Calculations on YBi2O4I in P4/mmm with PBEsol yield a density of 8.042 g/cm³, a mean distance to the nearest neighbour of 2.424 Å, a lattice constant a of 3.897 Å, a lattice constant c of 9.488 Å and a mean distance from the I site to its 20 nearest neighbours of 3.773 Å. Experiment gives it a = 3.898, c = 9.552 Å (diffraction).
With PET-OMAD-S (machine-learned potential), we obtain for MgZn₃O₄ (magnesium zinc oxide) in Cm a transverse speed of sound in a polycrystal of 2.834 km/s and an elastic Debye temperature of 417.2 K.
Calculations on the Ti-Ag-Al compound TiAgAl₂ in P4/mmm with r2SCAN yield an elastic constant C13 of 89.53 GPa, an elastic constant C33 of 167.6 GPa, an elastic constant C44 of 82.42 GPa, a Drude plasma energy (mean over directions) of 4.533 eV, a Drude plasma energy (in the basal plane) of 4.156 eV and a Drude plasma energy (along c) of 5.206 eV.
With HSE06@PBE, we obtain for rock-salt strontium oxide in Fm3̄m (-2% biaxial strain parallel to (001)) a computed band gap of 4.94 eV. Experimentally, unstrained SrO (Fm-3m) has a band gap of 5.7 eV.
With PET-OMAD-S (machine-learned potential), we obtain for ZrPtSi (zirconium platinum silicide) in Pnma a volume of 16.0 Å³ per atom. Experiment gives it a volume of 16.17 Å³/atom (295 K, diffraction).
With PET-MAD-S 1.6 (machine-learned potential), we obtain for wurtzite AlN in P63mc (-1% biaxial strain in the (0001) plane) a volume of 10.3 Å³ per atom. In experiments on unstrained AlN (P63mc), the volume is 10.43 Å³/atom (diffraction).
Calculations on fluorite calcium fluoride (under 20 GPa) with RPBE yield a hole mass (harmonic mean over directions) of 1.830 m_e.
Calculations on fluorite-type In₂Au (uniaxial strain ∥ [001]: +1%, transverse dimensions constant) with r2SCAN yield a resistivity from phonons at 300 K (in the basal plane) of 8.333 μΩ cm, a resistivity from phonons at 300 K (along c) of 8.149 μΩ cm, an electron-phonon coupling constant λ of 0.426 and an electrons' mean free path at 300 K of 14.47 nm. In the lab, unstrained In2Au (Fm-3m) shows a resistivity of 8 μΩ cm (295 K, quoted from Jan et al.) and a resistivity of 6.3 μΩ cm (273 K).
Calculations on Sc₂AlN₃ (scandium aluminum nitride) in P3m1 with PBEsol yield a computed smallest direct gap of 2.821 eV.
With PBEsol, we obtain for NbMoCN in P3m1 a density of states within about 0.2 eV of the Fermi level of 0.294 states/eV per atom, a mean Fermi velocity of 3.430 10⁵ m/s, a shear modulus (Hill average) of 209.9 GPa, a Young's modulus (Hill average) of 522.5 GPa, an elastic constant C11 of 528.7 GPa and an elastic constant C12 of 238.3 GPa.
Calculations on antifluorite Rb2S in Fm-3m (+0.75% uniaxial strain along [001]) with r2SCAN yield an energy relative to the unstrained cell of 0.146 meV/atom and a uniaxial stress, positive in tension of 0.180 GPa.
With optB88-vdW, we obtain for 3C-silicon carbide (uniaxial strain ∥ [110]: -2.4%, transverse dimensions constant) a hole mass (harmonic mean over directions) of 0.524 m_e, an energy relative to the unstrained cell of 9.847 meV/atom and a uniaxial stress, positive in tension of -12.85 GPa. When unstrained SiC (3C, F-43m) is measured, the hole mass is 0.45 m_e.
Calculations on the Nb-Pt compound NbPt in P6₃/mmc with PBEsol yield a lowest optical phonon at the zone centre (negative if imaginary) of 82.25 cm⁻¹.
With r2SCAN, we obtain for AlB2-type YB2 in P6/mmm (at 6 GPa) a computed band gap of 0.00 eV. As measured, YB2 (P6/mmm) at ambient pressure has a band gap of 0 eV (metallic, no gap).
With PBE, we obtain for PtCu2 in Fd-3m (on the lattice of MgCu2) a density of states within about 0.2 eV of the Fermi level of 0.384 states/eV per atom.
Calculations on rock-salt hafnium nitride (+3% biaxial strain parallel to (001)) with PBE (remark: without LO-TO splitting) yield a top optical phonon of 510 cm⁻¹.